trigonal BaSi2 in P-3m1, -0.75% (10-10) biaxial strain by SOGGA => volume 24 Å³ per atom; vs expt.: unstrained BaSi2 (P-3m1): volume = 25.20 Å³/atom (diffraction)